Computed values

According to HSE06@PBE, a (11-20)-oriented surface of GaInN2 [R3m] (5.1 Å film) has a CBM depth below vacuum of 4.54 eV.

According to HSE06, a free-standing 2D crystal of WS2 has a CBM depth below vacuum of 3.76 eV.

According to LDA, the (0001) surface of K3P [P63/mmc] (9.7 Å film) has a CBM depth below vacuum of 2.00 eV.

At the PBE level, a (100)-oriented surface of TiHfO4 [Pmma] (3.9 Å film) shows a CBM depth below vacuum of 4.39 eV.

At the HSE06@PBE level, the (100) surface of Ge4Si [C2/m] (5.8 Å film, hydrogen-capped) shows a CBM depth below vacuum of 3.05 eV.

At the r2SCAN+rVV10 level, a free-standing 2D crystal of Mo3Se2S4 shows a CBM depth below vacuum of 4.23 eV.

According to MS2, a (001)-oriented surface of rock-salt SnSe (14.9 Å film) has a CBM depth below vacuum of 3.89 eV. Experimentally, SnSe (orthorhombic (GeS-type, Pnma)) has an electron affinity of 4.03 eV ((100) face, photoemission plus optical absorption).

According to RPBE, a (0001)-oriented surface of SnGe [R-3m] (14.1 Å film, hydrogen-capped) has a CBM depth below vacuum of 4.17 eV.

According to LDA, a free-standing 2D crystal of Mo2SeSTe2 (remark: doubtful) has a CBM depth below vacuum of 4.68 eV.

At the r2SCAN+SOC level, a (100)-oriented surface of ThSbTe [P4/nmm] (8.8 Å film) shows a CBM depth below vacuum of 3.87 eV.

At the PBEsol+D3(BJ) level, a (11-20)-oriented surface of HgMgS2 [R3m] (4.1 Å film) shows a CBM depth below vacuum of 3.51 eV.

According to PBEsol+D3(BJ), a (10-10)-oriented surface of w-AlN (5.4 Å film) has a CBM depth below vacuum of 3.22 eV. In experiments on AlN (P63mc), the electron affinity is 1.9 eV.

According to WC, a (110)-oriented surface of PtZrGe [F-43m] (10.8 Å film) has a CBM depth below vacuum of 3.53 eV.

According to PBEsol, a (11-20)-oriented surface of HCdOCl [P63mc] (9.1 Å film) has a CBM depth below vacuum of 4.12 eV.

At the HSE03 level, a (100)-oriented surface of KC [Immm] (4.7 Å film) shows a CBM depth below vacuum of 0.88 eV.

According to PBEsol, a (010)-oriented surface of AlScN2 [Pmmn] (10.9 Å film) has a CBM depth below vacuum of 3.06 eV.

According to PBE+D3(BJ), a sheet of In3AlGa2S3Se3 [Cm] (3 layers) (remark: doubtful) has a CBM depth below vacuum of 4.28 eV.

At the HSE06 level, a neutral lanthanum-on-bismuth antisite in a sheet of BiLaI6 (32-atom cell) shows a CBM depth below vacuum of 3.44 eV.

At the LAK level, the (001) surface of Sc2AlN3 [Immm] (18.3 Å film) shows a CBM depth below vacuum of 2.49 eV.

According to PBE, the (001) surface of MgO [Fm-3m] (10.6 Å film) has a CBM depth below vacuum of 1.66 eV. In experiments on MgO (Fm-3m), the electron affinity is 0.85 eV.

At the r2SCAN level, a (10-11)-oriented surface of 2H-Si (10.3 Å film, hydrogen-capped) shows a CBM depth below vacuum of 3.71 eV.

At the r2SCAN level, a (001)-oriented surface of Pb2SeTe [P-1] (7.3 Å film) shows a CBM depth below vacuum of 3.74 eV.

At the HSE06@PBE level, a (100)-oriented surface of wurtzite-derived ZnSiN2 (13.1 Å film) shows a CBM depth below vacuum of 3.03 eV.

At the LDA level, a free-standing 2D crystal of Sb3GaSe3STe2 (remark: doubtful) shows a CBM depth below vacuum of 4.90 eV.